Calculated properties

* Heusler NbCo2Al [Fm-3m, No. 225]: DFT (LDA) density of states N(E) averaged over approximately EF ± 0.2 eV 0.697 states/eV per atom, mean carrier speed at the Fermi energy 2.317 10⁵ m/s, spin polarization near the Fermi level 3.22 %, largest local magnetic moment (spin contribution) 0.832 Bohr magnetons [lab value: ordered moment = 0.67 μB (for Co)]
* Pd5Ag2Te [I4mm], +1.2% uniaxial strain along [001]: DFT (LDA) density of states N(E) averaged over approximately EF ± 0.2 eV 0.505 states/eV per atom
* tetragonal ScAsSb [P4/nmm, No. 129]: HSE12s+SOC (remark: doubtful) density of states N(E) averaged over approximately EF ± 0.2 eV 0.568 states/eV per atom
* YRu2Hg3 [P6/mmm]: PBEsol+SOC density of states N(E) averaged over approximately EF ± 0.2 eV 0.938 states/eV per atom, largest local magnetic moment (spin contribution) 0.787 Bohr magnetons, maximum magnitude of the site-projected orbital moment 0.111 Bohr magnetons
* YZn2Sn2 [P4/nmm]: HSEsol density of states N(E) averaged over approximately EF ± 0.2 eV 0.363 states/eV per atom
* Ge3Se2S [Amm2], +1.6% biaxial strain in the (001) plane, other dimensions held: DFT-HSE06 density of states N(E) averaged over approximately EF ± 0.2 eV 0.038 states/eV per atom
* tetragonal EuMg2Au2 [I4/mmm, No. 139]: PBEsol+U+SOC density of states N(E) averaged over approximately EF ± 0.2 eV 0.484 states/eV per atom, largest local magnetic moment (spin contribution) 6.712 Bohr magnetons, maximum magnitude of the site-projected orbital moment 0.044 Bohr magnetons
* tetragonal ordered Sn0.5Si1.5GeC [P-4m2, No. 115]: DFT-PBEsol density of states N(E) averaged over approximately EF ± 0.2 eV 0.185 states/eV per atom
* rocksalt yttrium monosulfide: r2SCAN+SOC density of states N(E) averaged over approximately EF ± 0.2 eV 0.439 states/eV per atom, mean carrier speed at the Fermi energy 9.018 10⁵ m/s
* rhombohedral CrTi2HfN4 [R3m, No. 160], under an applied pressure of 6 GPa: OFR2 density of states N(E) averaged over approximately EF ± 0.2 eV 0.310 states/eV per atom, spin polarization near the Fermi level -23.07 %, largest local magnetic moment (spin contribution) 2.240 Bohr magnetons
* tetragonal PtVGeSi [P4mm, No. 99], in the unit cell of PtNiGeSi: r2SCAN+rVV10 density of states N(E) averaged over approximately EF ± 0.2 eV 0.644 states/eV per atom, mean carrier speed at the Fermi energy 3.006 10⁵ m/s
* FePt2Mn [Pmmm]: PBEsol+SOC (remark: not the ground state) density of states N(E) averaged over approximately EF ± 0.2 eV 1.099 states/eV per atom, largest local magnetic moment (spin contribution) 3.367 Bohr magnetons, maximum magnitude of the site-projected orbital moment 0.053 Bohr magnetons
* cubic RhCoHgAl [F-43m, No. 216]: DFT-HSE06 density of states N(E) averaged over approximately EF ± 0.2 eV 0.330 states/eV per atom, spin polarization near the Fermi level -2.19 %, largest local magnetic moment (spin contribution) 1.804 Bohr magnetons
* Zr3MoRu2Si3 [Amm2], -1% uniaxial strain along [001]: SCAN (remark: doubtful: the average over energy may be far from the value at the Fermi level itself, and can even change the other way) density of states N(E) averaged over approximately EF ± 0.2 eV 0.325 states/eV per atom
* orthorhombic Ca2PtAu [Amm2, No. 38], uniaxially strained by -1.2% along [100]: DFT-r2SCAN density of states N(E) averaged over approximately EF ± 0.2 eV 0.330 states/eV per atom, mean carrier speed at the Fermi energy 7.112 10⁵ m/s, E(ε) − E(0) 0.532 meV atom⁻¹, uniaxial stress σ (positive in tension) -0.575 GPa
* monoclinic SnMo2S4Te2 [Cm, No. 8]: r2SCAN+rVV10 density of states N(E) averaged over approximately EF ± 0.2 eV 0.131 states/eV per atom
* HfZrMn4 [F-43m], spins parallel: v2-sregTM density of states N(E) averaged over approximately EF ± 0.2 eV 0.837 states/eV per atom, spin polarization near the Fermi level 35.08 %, largest local magnetic moment (spin contribution) 0.919 Bohr magnetons
* Ca3Mg [Cmcm], +1.5% uniaxial strain along [001]: DFT-r2SCAN density of states N(E) averaged over approximately EF ± 0.2 eV 1.128 states/eV per atom, uniaxial stress σ (positive in tension) 0.179 GPa
* rhombohedral Sn3Te4 [R-3m, No. 166]: r2SCAN+rVV10 density of states N(E) averaged over approximately EF ± 0.2 eV 0.489 states/eV per atom
* tetragonal CaRhAs [P42/mmc, No. 131]: DFT-PBEsol density of states N(E) averaged over approximately EF ± 0.2 eV 0.662 states/eV per atom
* monoclinic ordered Zr0.5Ti0.5Te2 [P2/m, No. 10], uniaxially strained by +1% along [001]: rSCAN density of states N(E) averaged over approximately EF ± 0.2 eV 0.310 states/eV per atom
* rhombohedral NbSn2S6 [R-3, No. 148]: HSE06+D3(BJ) density of states N(E) averaged over approximately EF ± 0.2 eV 0.199 states/eV per atom
* Ba2N [R-3m]: HSE06+D3(BJ) density of states N(E) averaged over approximately EF ± 0.2 eV 0.448 states/eV per atom, mean carrier speed at the Fermi energy 3.581 10⁵ m/s
* Nb2TaW6 [C2/m]: r2SCAN-L density of states N(E) averaged over approximately EF ± 0.2 eV 0.427 states/eV per atom